Calculated properties

[HSE06+D3] CO2-I: electron band mass = 0.71 m_e
[HSE06] orthorhombic PbNb5 (space group #65): lowest optical-branch frequency at the BZ center (negative for an imaginary mode) = 88.23 cm-1
[MVS] Co3P2O8 (space group Cmce): mean density of states in a window of roughly ±0.4 eV centred on E_F = 0.379 states/eV per atom, DOS spin polarization near E_F = -100 %, maximum spin magnetic moment on a single atom = 2.763 μ_B; vs expt.: Co3P2O8 (P21/c): ordered moment = 3.49 μB (single crystal, for Co, 4.2 K, single-crystal neutron diffraction)
[rev-vdW-DF2] monoclinic PtSn2VS8 (space group #10), [100] axis strained uniaxially by -1.2%: length of lattice vector a = 6.151 Å, lattice constant b = 3.567 Å, c-axis lattice parameter = 11.18 Å, density = 5.008 g/cm^3, average nearest-neighbour interatomic distance = 2.483 Å, smallest first-neighbour distance of tin = 2.554 Å